crystal  space group  system  functional  remark  average volume per atom [Å³/atom]  experiment
Cu2S4SnZn  P-42c, tetragonal  -  PET-OMat-S (machine-learned potential)  -  20.3  Cu2S4SnZn (I-4): volume = 20.02 Å³/atom (293 K, diffraction)
Sc3RhIn3Si2  P-62m  -  r2SCAN+D3(BJ)-ATM+SOC  -  19.1  -
KLi3S4Ti  P-43m, cubic  -  DFT-HSE06  -  25.4  -
Sb3AlNAs3  Cm  -  DFT-PBEsol  -  24.0  -
AuLaPt2  C2/m, monoclinic  -  PET-OMat-S (machine-learned potential)  doubtful  19.7  -
cubic O2Ti  Fm-3m, cubic  -  SCAN+rVV10  -  9.2  O2Ti (P42/mnm): volume = 10.39 Å³/atom (300 K, diffraction)
ScPtCuZn  F-43m  -  DFT-r2SCAN  -  15.3  -
CaCd2ZnSe4  R3m  -  DFT-r2SCAN  -  28.7  -
Bi2OS2  P4/nmm, tetragonal  -  rVV10  -  22.8  -
InSn  P4/mmm  at 3 GPa  DFT-r2SCAN  -  25.4  -
HfS5SeTa2  P3m1, trigonal  -  HSE06+D3(BJ)  -  19.3  -
BCaKN2  I-4m2, tetragonal  -  PBE0  -  20.7  -
Ag8Al  I4/mmm, tetragonal  +3% equibiaxial strain in (110)  r2SCAN+SOC  -  17.2  -
As3GaIn3P  Pmm2, orthorhombic  -  DFT-PBEsol  -  26.0  -
CdF6NaSc  P3, trigonal  -  BLYP  -  12.0  -
AlP  P-6m2  -  DFT-PBEsol  -  16.4  -